First-principles data

formula	symmetry	system	method	remark	mean atomic volume [Å3/atom]	experiment
La4AlGa3	Cm	+2% biaxial strain in the (001) plane	CHGNet 0.3.0 (machine-learned potential)	doubtful: it relaxed to a cell whose proportions differ from the given one's by over 8%	29	-
GdMnFeSi2	I-4m2	-	HSE06	doubtful	17	-
ZnCd2BeTe4	R3m	-	r2SCAN	-	30	-
InY2CaS	P4/mmm	-	WC	-	27	-
L12-ordered Pt3Co	-	-	GAM	-	15	volume = 14.06 Å³/atom (diffraction)
alpha-O	C2/m	at 3 GPa	rVV10	-	13	-
IrBa2O4	I4/mmm	-1% biaxial strain in the (110) plane	PET-MAD-S 1.6 (machine-learned potential)	-	15	-
Zn2MgO3	I-4m2	-1% biaxial strain in the (001) plane	PET-OMat-S (machine-learned potential)	-	12	-
TaMo5	P2/m	-1% uniaxial strain along [100]	HSE06	-	16	-
KCsBrI	R3m	-	PBEsol	-	45	-
MoVFeAl	P4mm	-	r2SCAN	doubtful	14	-
AgCsH2I4	I422	-	MS0	-	36	-
Sn2Pb3S2Se3	R3m	-	r²SCAN+rVV10	-	27	-
CaB2GeO6	R-3	-	r2SCAN	-	10	-
ZnAuCuSiSe4	I-4	-	r2SCAN	-	22	-
In4PAs3	P-4m2	-	LDA	-	27	-